Computed values

Within PBE+U, 1T-VSe2 (space group P-3m1) is found to have a calculated band gap of 0.00 eV.
nickel(II) orthosilicate (space group #227) was studied in HSE06+D3 (remark: D3 may have made this false), where its calculated least direct gap equals 5.00 eV.
tetragonal CsAuBr3 perovskite (space group #139) was studied in HSE06+D3, where its calculated least direct gap equals 1.05 eV. Measurements on it find a band gap of 1.6 eV.
Within r2SCAN+D3, ferroelectric LiTaO3 (space group R3c) is found to have a volume of 10.4 Å³ per atom. Experiment gives it a volume of 10.57 Å³/atom (293 K, diffraction).
pyrite FeS2 (space group Pa-3) was studied in AM05, where its volume equals 12.5 Å³ per atom. Measurements on it find a volume of 13.24 Å³/atom (diffraction).
Within HSE06, alpha-BeH2 (space group Ibam) is found to have a volume of 7.8 Å³ per atom. Measurements on it find a volume of 8.09 Å³/atom (diffraction).
Within r2SCAN, silver(I) molybdate (space group #227) (remark: the highest of several) is found to have a LO phonon at Γ of 861 cm⁻¹.
praseodymium scandate (space group #62) was studied in r2SCAN0, where its lattice constant a equals 5.787 Å, its lattice constant b equals 8.018 Å and its lattice constant c equals 5.598 Å. As measured, it has a = 5.78, b = 8.025, c = 5.608 Å (diffraction, on the paper's own axes).